Simulation summary

crystal & space group & case & method & computed E$_g$^dir [eV] & expt. \\
\hline
lead tin telluride (PbSn$_2$Te$_3$) & Immm & (0 1 0)-oriented surface, 6.3 Å thick film & DFT (PBEsol) & 0.688 & - \\
ordered Cd$_{0.25}$Zn$_{0.75}$O & I$\bar{4}$2m & - & HSEsol & 1.781 & Cd0.25Zn0.75O (alloy, P63mc): band gap = 2.46 eV (film, near-band-edge luminescence) \\